First-principles data

Formula & Space group & Case & Functional & Remark & Result & observed \\
\hline
monoclinic In$_{2}$PAs & Cm, No. 8 & - & DFT (LDA) & - & volume 26.2 Å³ per atom & - \\
trigonal cobalt nickel silicide (Co$_{2}$NiSi$_{6}$) & P-3m1, No. 164 & at 4 GPa & DFT (r2SCAN) & - & volume 12.3 Å³ per atom & - \\
rhombohedral GaAl$_{4}$PAs$_{4}$ & R3m, No. 160 & - & DFT (PBE) & doubtful & mean clamped-ion dielectric constant 9.911; polarization-averaged long-wavelength refractive index 3.148 & - \\
monoclinic hafnium titanium nitride (Hf$_{2}$Ti$_{5}$N$_{7}$) & C2/m, No. 12 & C2/m order with 52% unlike pairs & GFN1-xTB (tight binding) & without LO-TO splitting & highest-frequency Γ mode without LO–TO splitting 549 cm-1 & - \\
monoclinic Ge$_{4}$Si & C2/m, No. 12 & - & GFN1-xTB (tight binding) & - & volume 23.9 Å³ per atom & - \\
wurtzite MgS & P63mc & - & TPSS & - & calculated smallest direct gap 3.720 eV & - \\
tetragonal Hg$_{2}$STe & P-4m2, No. 115 & +1% biaxial strain in the (001) plane, other dimensions held & DFT (PBE) & - & energy difference ΔE with respect to the unstrained lattice 1.619 meV atom⁻¹; mean in-plane stress σ$_{∥}$ (positive = tensile) 0.827 GPa & - \\
In2O & Pn-3m & - & DFT (PBE) & - & density ρ 6.010 g/cm^3; average nearest-neighbor distance 2.225 Å; lattice parameter along the a axis 5.139 Å; average distance from the In site to its 2 nearest neighbors 2.225 Å & In2O (phase not stated): density 6.99 g/cm³ \\
HfS2 & - & sheet & DFT (PBEsol) & - & EA 5.19 eV & - \\
trigonal Te & P3121 & +1.5% biaxial strain in the (10-10) plane & DFT (PBE) & - & volume 35.5 Å³ per atom & unstrained Te (P3121): volume 34.00 Å³/atom (diffraction) \\
trigonal sodium tantalum niobium oxide (Na$_{3}$TaNb$_{2}$O$_{9}$) & P-3m1, No. 164 & - & HSE06@PBE & - & calculated energy gap 3.67 eV & - \\
NiCl$_{2}$ (nickel chloride) & - & two-dimensional crystal, -1.2% biaxial strain in its plane & DFT (PBE) & - & total magnetic moment per atom 0.67 μB/atom & - \\
orthorhombic potassium magnesium manganese fluoride (KMgMnF$_{6}$) & Imma, No. 74 & - & PBE+U & - & largest single-site spin moment (m$_{max}$) 3.810 Bohr magnetons & - \\
Sc2SeTe2 & - & sheet, -1.2% uniaxial strain in its plane, at right angles to a shortest lattice vector & DFT (PBEsol) & - & direction-averaged hole mass m$_{h}$ (harmonic mean) 0.164 mₑ; energy difference ΔE with respect to the unstrained lattice 0.952 meV atom⁻¹; σ$_{2D}$ (uniaxial, tensile positive) -0.870 N/m & - \\
orthorhombic HfGeO$_{4}$ (hafnium germanate) & Pmn2$_{1}$, No. 31 & - & DFT (PBE) & - & direction-averaged hole mass m$_{h}$ (harmonic mean) 1.771 mₑ & - \\
cubic NaSbO$_{3}$ (sodium antimonate) & Pm-3m, No. 221 & - & vdW-DF2 & - & average DOS within approximately ±0.2 eV of the Fermi level 0.205 states/eV per atom & - \\